Calculated properties

SrCaNi2B2N2 [P21/m] by r2SCAN+rVV10 → elastic shear modulus 72 GPa, Young's modulus of elasticity 182 GPa
SrY₂Al₂Ge₂Te₃ [R3m, #160] by r2SCAN+rVV10 → elastic shear modulus 21 GPa, Young's modulus of elasticity 53 GPa
Na2Sr4(O2)5 [P21/c] by r²SCAN → elastic shear modulus 23 GPa, Young's modulus of elasticity 61 GPa
Cs₂RbCuF₆ [Fm3̄m, #225] by r2SCAN+U → elastic shear modulus 17 GPa, Young's modulus of elasticity 45 GPa
BaCaSiO₄ [Pnma, #62] by r²SCAN → elastic shear modulus 49 GPa, Young's modulus of elasticity 126 GPa
Ti₁₆Ru₁₅Cu [Fm3̄m, #225] by r²SCAN → elastic shear modulus 109 GPa, Young's modulus of elasticity 281 GPa
CsPb10ScHfO24 [Cm] by r2SCAN+rVV10 → elastic shear modulus 22 GPa, Young's modulus of elasticity 61 GPa
Co3RuPd2 [R3m] by r²SCAN → elastic shear modulus 76 GPa, Young's modulus of elasticity 203 GPa
HfTiCN [R3m, #160] by r²SCAN → elastic shear modulus 195 GPa, Young's modulus of elasticity 470 GPa
Sr2ZrSiO6 [Fm-3m] by r²SCAN → elastic shear modulus 120 GPa, Young's modulus of elasticity 300 GPa
MnFeNi₄Rh₂ [P4/mmm, #123] by r²SCAN → elastic shear modulus 91 GPa, Young's modulus of elasticity 238 GPa
In3GaP4 [P-4m2] by r2SCAN+rVV10 → elastic shear modulus 38 GPa, Young's modulus of elasticity 97 GPa
InTe₂ [P3̄m1, #164] by r2SCAN+rVV10 → elastic shear modulus 15 GPa, Young's modulus of elasticity 40 GPa
bismuth(III) selenide [Pmmn, #59] by r2SCAN+rVV10 → elastic shear modulus 12 GPa, Young's modulus of elasticity 33 GPa [observed: Bi2Se3 (R-3m): Young's modulus 70 GPa (film, on c-plane sapphire, approximate, Berkovich nanoindentation)]
magnesium metavanadate [P1̄, #2] by r2SCAN+U → elastic shear modulus 10 GPa, Young's modulus of elasticity 27 GPa
Cs₄Zr₅O₁₂ [R3̄m, #166] by r2SCAN+rVV10 → elastic shear modulus 35 GPa, Young's modulus of elasticity 90 GPa
copper iron sulfide [Pmc2₁, #26] by r²SCAN → elastic shear modulus 27 GPa, Young's modulus of elasticity 72 GPa [observed: CuFeS2 (tetragonal chalcopyrite, I-42d): shear modulus 26.94 GPa (ceramic, 300 K, derived from ultrasonic sound velocities), Young's modulus 69.9 GPa (ceramic, 300 K, derived from ultrasonic sound velocities)]
ordered SrZr₀.₅Ti₀.₅N₂ [P4mm, #99] by r²SCAN → elastic shear modulus 52 GPa, Young's modulus of elasticity 137 GPa
KBa₂BiI₂ [P3̄m1, #164] by r2SCAN+rVV10 → elastic shear modulus 11 GPa, Young's modulus of elasticity 27 GPa
CdBe₃Se₄ [I4̄2m, #121] by r2SCAN+rVV10 → elastic shear modulus 39 GPa, Young's modulus of elasticity 99 GPa
WNiB [C2/m] by r²SCAN → elastic shear modulus 180 GPa, Young's modulus of elasticity 456 GPa
ZrW2B3 [Cmcm] by r²SCAN → elastic shear modulus 203 GPa, Young's modulus of elasticity 494 GPa
OsPd₈Au₃Sn₁₂ [P2/m, #10] by r²SCAN → elastic shear modulus 29 GPa, Young's modulus of elasticity 81 GPa
KZr3O2N2 [P-3m1] by r²SCAN → elastic shear modulus 104 GPa, Young's modulus of elasticity 259 GPa
La₂SmO₃I₃ [Cmme, #67] by r²SCAN → elastic shear modulus 17 GPa, Young's modulus of elasticity 42 GPa
La16Ni8O33 [I-4] by r²SCAN → elastic shear modulus 69 GPa, Young's modulus of elasticity 175 GPa
Na7Y2(P3O10)(P2O7)2 [P2/c] by r²SCAN → elastic shear modulus 26 GPa, Young's modulus of elasticity 66 GPa
BiSbTe₃ [P3m1, #156] by r2SCAN+rVV10 → elastic shear modulus 15 GPa, Young's modulus of elasticity 39 GPa
Hf6Zr3N [Cmc21] by r²SCAN → elastic shear modulus 67 GPa, Young's modulus of elasticity 169 GPa
HfSe5 [Cmcm] by r2SCAN+D4 → elastic shear modulus 14 GPa, Young's modulus of elasticity 37 GPa
Cs₂NaLuH₆ [Fm3̄m, #225] by r²SCAN → elastic shear modulus 14 GPa, Young's modulus of elasticity 34 GPa
KZr₂O₃ [P6₃/mmc, #194] by r²SCAN → elastic shear modulus 46 GPa, Young's modulus of elasticity 124 GPa